DFT results

Within r2SCAN meta-GGA, ScCu₉Ga₂ (R3̄m) is found to have a volume of 13.3 Å³/atom. SrZn₂Bi₂ (P3̄m1) was studied in r2SCAN+rVV10, where its volume equals 28.7 Å³/atom. Within r2SCAN meta-GGA, YVGe₃ (P6₃/mmc) is found to have a volume of 18.5 Å³/atom. Tb(SO₄)F·H₂O (P2₁/c) was studied in r2SCAN meta-GGA, where its volume equals 10.5 Å³/atom. As measured, it has a volume of 10.67 Å³/atom (293 K, diffraction). Within r2SCAN+U, NaPuGe₂Br₈ (P1̄) is found to have a volume of 33.1 Å³/atom. BaSrAuIn (Amm2) was studied in r2SCAN meta-GGA, where its volume equals 35.5 Å³/atom. Within r2SCAN+rVV10, La₇GaBi₂N₂ (I4/mmm) is found to have a volume of 28.1 Å³/atom. YFeIn (C2/m) was studied in r2SCAN meta-GGA, where its volume equals 21.8 Å³/atom. Within r2SCAN meta-GGA, FeRuPtGa (F4̄3m) is found to have a volume of 13.8 Å³/atom. HfIr₆Ga₅ (Immm) was studied in r2SCAN meta-GGA, where its volume equals 14.4 Å³/atom. NiCoFeF₆ (P4₂nm) was studied in r2SCAN+U, where its volume equals 11.7 Å³/atom. Dy₃CoGaS₇ (P6₃) was studied in r2SCAN meta-GGA, where its volume equals 20.3 Å³/atom. Within r2SCAN+rVV10, Na₃AsSe₃ (P2₁3) is found to have a volume of 24.4 Å³/atom. Within r2SCAN meta-GGA, LaRhPdGa₂ (P4/nmm) is found to have a volume of 19.2 Å³/atom. AgPu₂F₈ (P1̄) was studied in r2SCAN+U, where its volume equals 13.1 Å³/atom. Ta2MoB6 (P6/mmm) was studied in r2SCAN meta-GGA, where its volume equals 9.0 Å³/atom. Rh₆InGa₅ (Cmmm) was studied in r2SCAN meta-GGA, where its volume equals 14.1 Å³/atom. NbPtGa (P6₃/mmc) was studied in r2SCAN meta-GGA, where its volume equals 15.8 Å³/atom. Within r2SCAN meta-GGA, K₂TlTaO₄ (Fmm2) is found to have a volume of 21.6 Å³/atom. Within r2SCAN+rVV10, YAgTeS (R3̄m) is found to have a volume of 25.4 Å³/atom. CdFeI₄ (I4̄) was studied in r2SCAN+U+rVV10, where its volume equals 39.1 Å³/atom. Within r2SCAN meta-GGA, TlGeAsO6 (P312) is found to have a volume of 11.1 Å³/atom. Tl₃Cu₂PdBr₈ (P3̄m1) was studied in r2SCAN+rVV10, where its volume equals 29.2 Å³/atom. Within r2SCAN meta-GGA, Co3PdN (Pm-3m) is found to have a volume of 10.9 Å³/atom. MgAu₂Sb (P4/mmm) was studied in r2SCAN meta-GGA, where its volume equals 20.0 Å³/atom. YCo5Ga7 (Imm2) was studied in r2SCAN meta-GGA, where its volume equals 13.9 Å³/atom. Cs₂YbBr₄ (I4/mmm) was studied in r2SCAN+rVV10, where its volume equals 40.2 Å³/atom. Within r2SCAN meta-GGA, Mn₂Co₂NiIrAl₂ (P4̄m2) is found to have a volume of 12.2 Å³/atom. Cs₂NbSe₂S (C2/m) was studied in r2SCAN+rVV10, where its volume equals 37.5 Å³/atom. Within r2SCAN meta-GGA, La₂Ni₃Si (Fmmm) is found to have a volume of 19.8 Å³/atom. Within r2SCAN+U, NaFe2Mo3O12 (P-1) is found to have a volume of 14.6 Å³/atom. Experiment gives NaFe2Mo3O12 (P-1) a volume of 14.33 Å³/atom (293 K, diffraction). Within r2SCAN meta-GGA, UAu₂Al (Pnma) is found to have a volume of 20.7 Å³/atom.